{"formula": "PdNi", "sg": "Pmmn", "xc": "EAM (force field)", "remark": "without LO-TO splitting", "top optical phonon [cm-1]": 254}
{"formula": "layered perovskite Sr2RuO4", "xc": "GGA-PBE", "density of states within about 0.2 eV of the Fermi level [states/eV per atom]": 0.524}
{"formula": "wurtzite LiF", "sg": "P63mc", "case": "+2% biaxial strain in the (0001) plane", "xc": "GGA-PBEsol", "volume [Å³/atom]": 10.0, "measured": "unstrained LiF (Fm-3m): volume 8.17 Å³/atom (diffraction)"}
{"formula": "CoNi2Pd", "sg": "I-4m2", "xc": "EAM (force field)", "shear modulus (Hill average) [GPa]": 56.91, "Young's modulus (Hill average) [GPa]": 152.7, "elastic constant C11 [GPa]": 198.2, "elastic constant C12 [GPa]": 143.0, "elastic constant C13 [GPa]": 138.9, "elastic constant C33 [GPa]": 205.2}
{"formula": "hexagonal close-packed Mg", "case": "uniaxially strained by +2.25% along [11-20], zero transverse strain", "xc": "GGA-PBEsol", "lowest optical phonon at the zone centre (negative if imaginary) [cm⁻¹]": 124.8}
{"formula": "Ru4GeSi", "sg": "P-6m2", "xc": "GGA-PBE", "density of states within about 0.2 eV of the Fermi level [states/eV per atom]": 1.297, "spin polarisation near the Fermi level [%]": -33.33, "largest spin moment on one atom [μB]": 0.680}
{"formula": "hexagonal BaVSe3", "case": "under biaxial strain of +1.5% in the (0001) plane", "xc": "GGA-PBE", "density of states within about 0.2 eV of the Fermi level [states/eV per atom]": 0.791, "spin polarisation near the Fermi level [%]": 74.97, "largest spin moment on one atom [μB]": 1.069, "energy relative to the unstrained cell [meV/atom]": 2.602, "mean in-plane stress, positive in tension [GPa]": 1.124}
{"formula": "ThSbSe", "sg": "P4/nmm", "xc": "SevenNet-0 (machine-learned potential)", "elastic constant C44 [GPa]": 19.75, "Poisson's ratio (Hill average)": 0.361, "longitudinal speed of sound in a polycrystal [km/s]": 3.382, "transverse speed of sound in a polycrystal [km/s]": 1.578, "elastic Debye temperature [K]": 176.4}
{"formula": "rock-salt ZnO", "sg": "Fm-3m", "xc": "AM05", "energy of formation [eV/atom]": -1.43, "measured": "ZnO (hexagonal, P63mc): formation enthalpy -83.36 kcal/mol (298 K)"}
{"formula": "MgZnO2", "sg": "Pm", "case": "+1% biaxial strain in the (010) plane", "xc": "rigid-ion Morse (force field)", "volume [Å³/atom]": 11.9}
{"formula": "YAg2", "sg": "I4/mmm", "case": "strained +2.25% in shear between [110] and [001]", "xc": "MACE-MPA-0 (machine-learned potential)", "lowest optical phonon at the zone centre (negative if imaginary) [cm⁻¹]": 94.77}
{"formula": "CdHgV4O8", "sg": "F-43m", "xc": "SevenNet-l3i5 (machine-learned potential)", "remark": "not the ground state", "bulk modulus [GPa]": 154}